Simulation summary

Within r2SCAN, Zn substituting for Li in RbLiSe in P4/nmm (1 in 8) is found to have a lattice constant a of 4.627 Å, a unit-cell edge length c of 7.568 Å, a doped-site bond distance d_avg, averaged over the 4 nearest neighbours of 2.720 Å and a relative change in volume per atom of 1.857 %. Within mBJ, Al-site Si (site 1 of 3) in GaAl₃O₆ in R3 (16.7% Si) is found to have a maximum local spin moment of 0.529 μB. Within RPBE, a (10-10) thin film of Fe₂Ni (about 10 Å thick ({211} on the underlying cubic axes)) is found to have an E_vac − EF of 3.63 eV. Within HSE06, K4ZnCd3O6 in P1 (remark: doubtful: it includes the strain energy of another functional's geometry) is found to have an E_mix (ref. K₂Cd₂O₃ and K₂Zn₂O₃, both P21/c) of 1.321 meV/atom. A (11-20) slab of CuPt-ordered InGaSb₂ in R3m (9.1 Å film) was studied in r2SCAN, where its ⟨dNN⟩ equals 2.697 Å, its separation of the film's two opposite outermost atomic planes equals 7.655 Å and its minimum atomic pair distance r_min equals 2.644 Å. Within PBEsol, a (1 0 0) slab of SnPbGe₂ in Pmn2₁ (6.6 Å film) is found to have an E_vac − EF of 4.69 eV. Within PBE, a (10-10) slab of wurtzite CdTe (4.0 Å film) is found to have a VBM depth below vacuum of 5.38 eV. Measurements on CdTe (phase not stated) find an ionisation energy of 5.78 eV (photothreshold). Ni2SeS in P-6m2 was studied in CHGNet 0.3.0 (machine-learned potential), where its cell volume per atom equals 14.3 Å³ per atom. Mg₆Al₂ScGaO₁₂ in Pm was studied in MACE-MPA-0 (machine-learned potential), where its cell volume per atom equals 11.6 Å³ per atom. Within PBE, a (11-20) slab of MgSiN₂ in P3m1 (4.7 Å film) is found to have a VBM depth below vacuum of 5.11 eV. WS₂ in P6₃/mmc was studied in AM05, where its calculated bandgap equals 0.87 eV. In the lab, WS2 (P63/mmc) shows a band gap of 1.4 eV (bulk, indirect). Within PET-OMat-S+D3(BJ) (machine-learned potential), ScAlN₂ in R-3m is found to have a cell volume per atom of 9.7 Å³ per atom. CaCu₅ in P6/mmm was studied in r2SCAN, where its enthalpy of formation equals -0.11 eV atom⁻¹. Within PBE, a (0001) slab of α-quartz BeF₂ in P3₁21 (5.3 Å film) is found to have a VBM depth below vacuum of 9.60 eV. Pb₄HfZrTi₂O₁₂ in I4mm was studied in PBE, where its directional harmonic mean hole mass ⟨1/mh*⟩⁻¹ equals 0.515 m_0. Within PET-OMat-S (machine-learned potential), Na₃SbSe₃S in R3m is found to have a cell volume per atom of 26.5 Å³ per atom. W substituting for Nb in TaNbC2 in Pmma (1 in 8) was studied in r2SCAN+SOC, where its density of states within about 0.4 eV of the Fermi energy equals 0.361 states/eV per atom. Within PBE, Ta₈CoNi₃ in P422 is found to have a density of states within about 0.4 eV of the Fermi energy of 0.932 states/eV per atom and an E_mix (ref. Ta₂Co and Ta₂Ni, both I4/mcm) of -1.214 meV/atom. Mg substituting for In (next to 4 As) in In2Ga4P3As3 in P3m1 (1 in 6) was studied in PBE (remark: doubtful), where its substitution energy equals -0.43 eV. Within r2SCAN, fcc Yb in Fm-3m is found to have a cell volume per atom of 38.8 Å³ per atom. Experimentally, it has a volume of 41.28 Å³/atom (diffraction). Within rev-vdW-DF2, TaSnS₃Se in Pm is found to have a density of states within about 0.4 eV of the Fermi energy of 0.310 states/eV per atom. A (1 1 1) slab of diamond (C) (16.4 Å film, hydrogen-capped) was studied in LDA, where its VBM depth below vacuum equals 3.70 eV. A (0001) slab of D019 MgCd₃ (10.1 Å film) was studied in PET-OMat-S (machine-learned potential), where its surface energy γ equals 0.35 J/m2. Within PBEsol, a (1 1 0) slab of HgTe in F-43m (11.6 Å film) is found to have an EA of 4.45 eV. Experimentally, HgTe (F-43m) has an electron affinity of 5.5 eV. A (0 0 1) slab of rock-salt SrS in Fm-3m (11.8 Å film) was studied in PET-OMAD-S (machine-learned potential), where its surface energy γ equals 0.42 J/m2. Within PBEsol, neutral interstitial Y in B1 YAs (32-atom cell) is found to have a max. displacement of host atoms of 0.408 Å. Within HSE06@PBE, a (1 0 0) slab of InAl₂P₃ in Imm2 (5.9 Å film) is found to have a calculated bandgap of 1.27 eV. Within LDA, NaLiNb2O6 in C2/c is found to have a calculated bandgap of 3.75 eV. Within PBE, Cd-site Au (site 4 of 4) in Cd₄S₃Se in P3m1 (6.25% Au) is found to have a calculated largest gap near EF of 0.657 eV and a calculated HOMO-LUMO energy gap ΔEHL of 0.000 eV. MoVS₂Se₂ in P3m1 was studied in PBE+D3(BJ), where its density of states within about 0.4 eV of the Fermi energy equals 0.289 states/eV per atom, its spin polarization near EF equals -22.94 % and its maximum local spin moment equals 0.749 μB. ZnSiO₃ in R3c was studied in PBEsol, where its average electronic part of the relative permittivity equals 4.024, its directionally averaged long-wavelength refractive index equals 2.006 and its double refraction (ne − no) equals -0.024. As measured, ZnSiO3 (amorphous) has a refractive index of 1.65 (at 589 nm). Within revPBE, the (100) surface of tetragonal ZrOS in P4/nmm (10.7 Å film) is found to have an EA of 4.05 eV.